Calculated properties

At the r²SCAN level, Ac(OH)2Cl [Pnma, orthorhombic] shows a volume of 14.5 Å³/atom.

At the r2SCAN+rVV10 level, CdC4O4·2H2O [P21/c, monoclinic] shows a volume of 9.8 Å³/atom. When CdC4O4·2H2O (P21/c) is measured, the volume is 10.07 Å³/atom (291 K, diffraction).

At the r2SCAN+rVV10 level, Rb2Tl3InBr6 [C2/m, monoclinic] shows a volume of 37.2 Å³/atom.

According to r2SCAN+U+rVV10, Ti3SBr4Cl3 [P3] has a volume of 25.1 Å³/atom.

At the r2SCAN+rVV10 level, C10H12N4O4 [P21, monoclinic] shows a volume of 8.4 Å³/atom.

According to r²SCAN, Lu4Ni13C4 [Cmmm, orthorhombic] has a volume of 12.3 Å³/atom.

At the r²SCAN level, MnPd6Cu3 [P21/m, monoclinic] shows a volume of 13.9 Å³/atom.

At the r²SCAN level, Mo2Cr3Fe [R-3m, rhombohedral] shows a volume of 12.9 Å³/atom.

According to r²SCAN, SrPt2Zn2 [P4/nmm, tetragonal] has a volume of 19.4 Å³/atom.

At the r²SCAN level, K2Ca(SeO3)2 [R-3m, rhombohedral] shows a volume of 16.6 Å³/atom.

At the r²SCAN level, Ti8FeGa2 [Immm] shows a volume of 16.1 Å³/atom.

At the r²SCAN level, PdGe2 [Pnnm, orthorhombic] shows a volume of 17.6 Å³/atom.

At the r2SCAN+rVV10 level, K2Ce2VS6 [C2/m, monoclinic] shows a volume of 26.5 Å³/atom.

According to r2SCAN+rVV10, NaRuCl5 [C2/c] has a volume of 22.9 Å³/atom.

According to r²SCAN, CeTbEr2N4 [P2/m, monoclinic] has a volume of 14.8 Å³/atom.

According to r2SCAN+rVV10, BaSr2Pd2 [Cmc21] has a volume of 33.7 Å³/atom.

According to r2SCAN+rVV10, C8H13Cl2N5O4Zn [P-1, triclinic] has a volume of 9.9 Å³/atom.

According to r²SCAN, IrIn3Sn [C2/m, monoclinic] has a volume of 24.1 Å³/atom.

According to r2SCAN+rVV10, Pb2RuCl8 [C2/m, monoclinic] has a volume of 27.2 Å³/atom.

According to r²SCAN, NaMg2TcN4 [Pmn21, orthorhombic] has a volume of 13.5 Å³/atom.

According to r2SCAN+rVV10, AmTl9Po6 [I4/m, tetragonal] has a volume of 33.9 Å³/atom.

According to r²SCAN, Pr2MgPtO6 [P21/c, monoclinic] has a volume of 12.3 Å³/atom.

At the r²SCAN level, La6RhO12 [R-3, rhombohedral] shows a volume of 16.0 Å³/atom.

At the r2SCAN+U level, Ce2SF4 [R-3m, rhombohedral] shows a volume of 15.8 Å³/atom.